First-principles data

Q: What does DFT-LDA give for the (110) surface of zinc-blende GaN in F-43m (8.0 Å film) (remark: doubtful: it includes the strain energy of another functional's geometry)?
A: The γ_surf is 2.08 J/m^2.

Task: estimate the GGA-PBE result for a sheet of PbI2.
Answer: ionization potential (IP) 6.29 eV

Q: What does WC give for In₂S₃ in R-3c, rhombohedral?
A: The C44 is 18.66 GPa, the Hill-averaged Poisson ratio is 0.361, the longitudinal wave speed cL in a polycrystal is 4.767 km s⁻¹, the vt (polycrystal) is 2.223 km s⁻¹ and the Debye temperature derived from elastic moduli is 264.2 K.

Q: What does HSE06 hybrid DFT give for β-ZrNCl?
A: The calculated VBM–CBM gap is 2.75 eV.
Experiment gives it a band gap of 2.5 eV.

Task: estimate the GGA-PBE result for HfZrO₄ (0 1 0) in P2₁/m, monoclinic (7.2 Å thick layer).
Answer: electron affinity 2.31 eV

Task: estimate the optB88-vdW result for face-centered tetragonal In (0 0 1) (18.3 Å thick layer).
Answer: γ_surf 0.53 J/m^2
As measured, In (I4/mmm) has a mean surface energy of 0.674 J/m² (high temperature, near melting point).

Q: What does DFT-LDA give for an atomically thin sheet of Hg₂AsI in R3m, rhombohedral (3-layer) (remark: doubtful)?
A: The WF is 4.08 eV.

Task: estimate the SevenNet-0 (machine-learned potential) result for Ni₅Pd₃Ag₂Cu₂In₄ in Cm, monoclinic.
Answer: G_Hill 25.09 GPa, E_Hill 70.49 GPa, maximum phonon frequency at Γ (simulation cell) 205.3 cm-1 and energy relative to the composition-weighted average of Ni₄AgCuIn₂ and Pd₄AgCuIn₂ in their Pm forms 10.68 meV atom⁻¹

Task: estimate the GGA-PBEsol result for Sc₃CoC₄ (1 0 0) in Immm, orthorhombic (3.4 Å thick layer).
Answer: ⟨dNN⟩ 1.766 angstrom, height difference between the highest and lowest nuclei in the film 3.481 angstrom and min. internuclear distance 1.391 angstrom

Task: estimate the WC result for Ni₃Ga (1 1 1) in Pm-3m, cubic (6.1 Å thick layer) (remark: doubtful: it includes the strain energy of another functional's geometry).
Answer: γ_surf 1.89 J/m^2

Q: What does GGA-PBE give for a neutral Sb-on-Pt antisite defect in half-Heusler MgPtSb (24-atom supercell)?
A: The density of states within about 0.4 eV of the Fermi energy is 0.296 states/eV per atom.

Task: estimate the r2SCAN meta-GGA result for V₂AlC MAX phase.
Answer: density of states within about 0.4 eV of the Fermi energy 0.523 states/eV per atom

Q: What does GGA-PBE give for HfSTe in P3m1, trigonal?
A: The density of states within about 0.2 eV of the Fermi energy is 0.215 states/eV per atom and the mean magnitude of the group velocity on the Fermi surface is 3.769 10⁵ m/s.

Task: estimate the DFT-LDA result for an atomically thin sheet of AlTaTe₄ in P2/m, monoclinic (number of layers: 1) (remark: doubtful: the k-mesh, or the interpolation on it, may be too coarse).
Answer: density of states within about 0.2 eV of the Fermi energy 0.279 states/eV per atom

Q: What does r2SCAN meta-GGA give for Hf₄ZrN₅ in Immm, orthorhombic?
A: The V/N is 11.6 A^3/atom.

Task: estimate the GGA-PBEsol result for orthorhombic Cu₂GeSe₃.
Answer: V/N 21.2 A^3/atom
Experiment gives Cu2GeSe3 (Cc) a volume of 21.48 Å³/atom (293 K, diffraction).

Task: estimate the LAK result for ScAlN₂ (0 0 1) in I4₁/amd, tetragonal (4.2 Å thick layer).
Answer: ionization potential (IP) 3.80 eV

Q: What does GGA-PBEsol give for wurtzite LiCl (remark: doubtful: it includes the strain energy of another functional's geometry)?
A: The formation energy per atom is -1.86 eV atom⁻¹.
Measurements on LiCl (cubic, Fm-3m) find a formation enthalpy of -2.116 eV/atom (298 K).

Q: What does PET-OMat-S (machine-learned potential) give for In₃GaAlPAs₄ in Cm, monoclinic?
A: The formation energy per atom is -0.30 eV atom⁻¹.

Q: What does optB88-vdW give for a substitutional Ga impurity at the Si site in NiSiAs in F-43m, cubic (1 out of 8)?
A: The density of states within about 0.4 eV of the Fermi energy is 0.501 states/eV per atom.

Q: What does GGA-PBEsol give for Mo₂Co in I4/mcm, tetragonal (remark: without LO-TO splitting)?
A: The highest optical phonon frequency at Γ is 333 cm-1.

Task: estimate the GGA-PBE result for an atomically thin sheet of Bi₃SbS₂Te₄ (remark: doubtful).
Answer: electron affinity 4.10 eV

Task: estimate the DFT-LDA result for a substitutional N impurity at the C site (site 3 of 3) in moissanite-6H (SiC) (1 out of 24) (remark: doubtful).
Answer: net μ_spin per cell 0.000 μ_B and max. atomic spin moment ms 0.000 μ_B

Task: estimate the GGA-PBE result for a slab model of the (10-11) surface of Ti₂O (~11 Å thick, outermost Ti replaced by Co).
Answer: density of states within about 0.2 eV of the Fermi energy 0.600 states/eV per atom

Q: What does GGA-PBE give for Ga5P4As in Imm2?
A: The formation energy per atom is -0.41 eV atom⁻¹.

Q: What does DFT-LDA give for rocksalt SnSe?
A: The bulk modulus B is 62 GPa.
In the lab, SnSe (alpha-SnSe, GeS type, orthorhombic Pnma) shows a bulk modulus of 31.1 GPa (synchrotron powder XRD in DAC).

Q: What does PBE+D3(BJ) give for a substitutional B impurity at the Si site (next to 1 Ge and 3 Sn) in Sn₃Ge₉Si₄ in P3m1, trigonal (8.33% B-doped)?
A: The calculated HOMO-LUMO gap is 0.000 eV.

Q: What does GGA-PBE give for Ga₄AlN₅ (1 0 0) in I-4, tetragonal (14.1 Å thick layer)?
A: The electron affinity is 5.39 eV.

Q: What does GGA-PBE give for the (100) surface of In4GaAs5 in Imm2 (4.3 Å film)?
A: The γ_surf is 0.37 J/m^2.

Q: What does MACE-MPA-0 (machine-learned potential) give for a neutral Ta vacancy in HfTa₂C₃ in P-3m1, trigonal (24-atom supercell, referenced to the pure elements)?
A: The ΔEf is 5.27 eV.

Q: What does r2SCAN+D3(BJ)-ATM give for the (010) surface of LaTaO4 in P2/c (11.3 Å film)?
A: The γ_surf is 0.84 J/m^2.

Q: What does rigid-ion Morse (force field) give for tetragonal ZrO₂ (1 0 0) (8.9 Å thick layer) (remark: doubtful)?
A: The γ_surf is 2.47 J/m^2.
In the lab, ZrO2 (tetragonal, P42/nmc) shows a mean surface energy of 0.9 J/m² (powder, nanostructure, surface enthalpy, nanocrystalline, area from XRD crystallite size, oxide melt solution calorimetry).